Calculated properties

PET-OMat-S+D3(BJ) (machine-learned potential) predicts that Sr2CrNbO6 [C2/m] (+1% uniaxial strain along [010]) (remark: not the ground state) has an elastic strain energy of 0.887 meV/atom and an applied uniaxial stress (σ > 0 for tension) of 2.292 GPa. PET-MAD-S 1.6 (machine-learned potential) predicts that tetragonal Al2B3N5 [I-4m2] has a cell volume per atom of 7.5 Å^3/atom. r²SCAN+rVV10 gives monoclinic KSbO2 [C2/c] a calculated energy band gap of 2.35 eV. SevenNet-0 (machine-learned potential) predicts that trigonal yttrium oxide fluoride has a cell volume per atom of 13.5 Å^3/atom. In the lab, it shows a volume of 13.10 Å³/atom (diffraction).